Simulation summary

We ran r²SCAN+SOC on monoclinic BaN2 in C2/c and found that its cell volume per atom is 18.5 Å³ per atom. As measured, it has a volume of 18.37 Å³/atom (295 K, diffraction).

When hexagonal PbS2Sn in P6_3mc is calculated with PBE0, the computed lowest direct bandgap is 2.591 eV.